First-principles data

[HSE] Cu₂SrSe₄ [I4₁/a], (001) biaxial strain, ε = +2.4%: calculated bandgap = 0.00 eV
[GGA-PBEsol] Cs2LiYI6 [Fm-3m]: cell volume per atom = 41.0 A^3/atom
[SevenNet-0 (machine-learned potential)] Ba₂Cu₂PBiO [Cm] (remark: without LO-TO splitting): maximum zone-center phonon frequency (no LO-TO splitting) = 407 cm-1
[SevenNet-l3i5 (machine-learned potential)] HfNi4Hg [F-43m]: longitudinal wave velocity of the polycrystalline aggregate = 4.611 km s⁻¹, polycrystalline transverse sound velocity = 1.970 km s⁻¹, Debye temperature ΘD from the average sound velocity = 278.9 K
[GGA-PBEsol] Cr₅B₃ [I4/mcm], (001) biaxial strain, ε = +1.5%: near-Fermi-level density of states (DOS, window half-width ≈ 0.4 eV) = 0.815 states/eV per atom, energy relative to the unstrained structure = 7.668 meV atom⁻¹, mean in-plane normal stress in the tension-positive convention = 9.053 GPa
[MACE-MPA-0 (machine-learned potential)] Al₈Mn₄U [I4/mmm]: cell volume per atom = 15.0 A^3/atom [observed: volume 15.17 Å³/atom (diffraction)]
[GGA-PBEsol] Ga₃Co₂Fe [P4/mmm], (001) biaxial strain, ε = +2% (remark: doubtful): energy relative to the unstrained structure = 7.961 meV atom⁻¹
[r²SCAN] L12 Rh₃V, +2.4% equibiaxial strain in (111), other strain components zero: near-Fermi-level density of states (DOS, window half-width ≈ 0.2 eV) = 0.601 states/eV per atom, average Fermi velocity = 4.807 10⁵ m/s, energy relative to the unstrained structure = 30.81 meV atom⁻¹, mean in-plane normal stress in the tension-positive convention = 14.38 GPa
[r2SCAN+rVV10] AlB₅N₃As₃ [Amm2]: cell volume per atom = 13.5 A^3/atom
[r2SCAN+D3(BJ)] C₁₂H₂₄P₂Te₂ [P1̄] (remark: doubtful: the cells may differ in a second way, such as a distortion that only some of them made, so their differences needn't come from the stated change): mass per unit volume = 2.016 g/cm3
[r²SCAN] Zn₂HgSnS₄ [I4̄2m], (001) biaxial strain, ε = -3%: cell volume per atom = 23.5 A^3/atom
[BEEF-vdW] C₃₄H₄₂N₆NiS₄ [P1̄], pressurized to 3 GPa: cell volume per atom = 9.1 A^3/atom [observed: C34H42N6NiS4 (P-1) at ambient pressure: volume 10.96 Å³/atom (296 K, diffraction)]
[SevenNet-l3i5+D3(BJ) (machine-learned potential)] TeP₂O₆F₂ [P3̄], (0001) biaxial strain, ε = +2%: cell volume per atom = 14.7 A^3/atom
[GGA-PBEsol] ZnBa₂B₂O₆ [R3̄m] (remark: without LO-TO splitting): maximum zone-center phonon frequency (no LO-TO splitting) = 1196 cm-1
[LDA] Zn₂Mg₄STe₅ [P3m1], in the unit cell of Mg₄Sn₂STe₅: calculated bandgap = 0.00 eV
[LDA] C₄H₁₂Br₄FeAs [F4̄3m], pressurized to 1 GPa: magnetic moment per atom = 0.23 Bohr magnetons per atom